Calculated properties

PBEsol run on tetragonal cobalt copper oxide CoCuO4 [I41md], at the lattice parameters of IrCuO4 finished: elastic constant C13 = 53.21 GPa, elastic constant C33 = 170.9 GPa, elastic constant C44 = 38.96 GPa, largest spin moment on one atom = 1.001 μB, Poisson's ratio (Hill average) = 0.268, longitudinal speed of sound in a polycrystal = 5.478 km/s
SOGGA run on rhombohedral InB6As7 [R3] finished: elastic constant C13 = 49.21 GPa, elastic constant C33 = 280.5 GPa, elastic constant C44 = 86.87 GPa, Poisson's ratio (Hill average) = 0.191, Vickers hardness (empirical estimate) = 14.45 GPa, longitudinal speed of sound in a polycrystal = 6.725 km/s
r2SCAN run on tetragonal K2GeBr4 [I4/mmm] finished: elastic constant C13 = 9.02 GPa, elastic constant C33 = 36.21 GPa, elastic constant C44 = 5.02 GPa, Poisson's ratio (Hill average) = 0.307, longitudinal speed of sound in a polycrystal = 3.080 km/s, transverse speed of sound in a polycrystal = 1.625 km/s
PBEsol run on rhombohedral Ni-Al compound NiAl [R-3m] finished: elastic constant C13 = 93.90 GPa, elastic constant C33 = 355.0 GPa, elastic constant C44 = 69.78 GPa, Poisson's ratio (Hill average) = 0.312, longitudinal speed of sound in a polycrystal = 6.530 km/s, transverse speed of sound in a polycrystal = 3.415 km/s [observed: NiAl (Pm-3m): Poisson's ratio 0.318 (ultrasonic pulse-echo)]
LDA run on CsLiHgTe2 [I-4m2] finished: elastic constant C13 = 16.82 GPa, elastic constant C33 = 34.94 GPa, elastic constant C44 = 13.70 GPa, Poisson's ratio (Hill average) = 0.267, longitudinal speed of sound in a polycrystal = 2.604 km/s, transverse speed of sound in a polycrystal = 1.468 km/s
PBEsol run on V2RhPd [P4/mmm] finished: elastic constant C13 = 161.8 GPa, elastic constant C33 = 387.6 GPa, elastic constant C44 = 135.6 GPa, Poisson's ratio (Hill average) = 0.301, longitudinal speed of sound in a polycrystal = 6.314 km/s, transverse speed of sound in a polycrystal = 3.371 km/s
PBEsol run on tetragonal Sr-Al-Bi compound SrAlBi2 [P4/mmm] finished: elastic constant C13 = 30.90 GPa, elastic constant C33 = 64.32 GPa, elastic constant C44 = 21.02 GPa, Poisson's ratio (Hill average) = 0.316, longitudinal speed of sound in a polycrystal = 2.995 km/s, transverse speed of sound in a polycrystal = 1.555 km/s
LDA run on trigonal strontium lead telluride SrPb2Te3 [P-3m1] finished: elastic constant C13 = 36.78 GPa, elastic constant C33 = 67.13 GPa, elastic constant C44 = 43.11 GPa, Poisson's ratio (Hill average) = 0.263, longitudinal speed of sound in a polycrystal = 3.338 km/s, transverse speed of sound in a polycrystal = 1.894 km/s